First-principles data

| Crystal | Symmetry | Method | Result | lab value |
|---|---|---|---|---|
| SrRu2O6 | P-31m, no. 162 | DFT-r2SCAN | magnetic moment 0.00 Bohr magnetons per atom | - |
| thortveitite-type In2Ge2O7 | C2/m, no. 12 | DFT-r2SCAN | volume 13.0 Å³/atom | volume = 12.54 Å³/atom (diffraction) |
| VFe3Si2 | P-3m1, no. 164 | DFT-r2SCAN | maximum on-site magnetic moment 1.40 Bohr magnetons; magnetization 0.00 T; unsigned degree of spin polarisation at EF 0.00 %; ferromagnetic stabilization energy relative to the lowest competing magnetic order -28 meV per magnetic atom | - |
| marcasite CrSb2 | - | DFT-r2SCAN | volumetric mass density 6.98 g/cm3; formation energy with respect to competing phases 16 meV/atom; atomisation energy per atom 2.94 eV/atom; DOS at EF 0.24 per eV per atom | density = 7.25 g/cm³ (loellingite, 80 K) |
| ramsdellite TiO2 | - | DFT-HSE06 | Young's modulus calculated with HSE06 158 GPa; modulus of rigidity (G) 63.2 GPa; B (HSE06) 106 GPa; Poisson ratio ν of the polycrystalline aggregate 0.251 | bulk modulus = 309 GPa (quasi-hydrostatic compression in a laser-heated diamond anvil cell); TiO2 (rutile, P42/mnm): shear modulus = 108.1 GPa (isotropic polycrystalline average); TiO2 (tetragonal): Young's modulus = 287 GPa (polycrystal, 293 K) |
| BaSm2NiO5 | Immm | r2SCAN+U | ΔHf -3.07 eV/atom | - |
| HgBeTe2 | I-42d | an optimally tuned hybrid with spin-orbit coupling | calculated Eg 1.81 eV | - |
| Mg6GeO8 | Fm-3m, no. 225 | QSGW | calculated Eg 9.07 eV | - |
| SrAgTeF | P4/nmm | DFT-HSE06 | calculated minimum direct band gap 2.29 eV | - |
| ScInTe3 | R3m, no. 160 | the RPA on formation and cohesion (on r2SCAN's orbitals) | formation energy in the random phase approximation -0.888 eV/atom; E_coh (RPA) 3.50 eV/atom | - |
| ScMoSi(10-11) surface | P-62m, no. 189 | DFT-r2SCAN | surface energy per unit area 2.05 J/m2 | - |
| LaCoSb3 | Pbcm | DFT-r2SCAN | volumetric mass density 7.56 g/cm3; formation energy with respect to competing phases 59 meV/atom; atomisation energy per atom 3.89 eV/atom; DOS at EF 0.40 per eV per atom | - |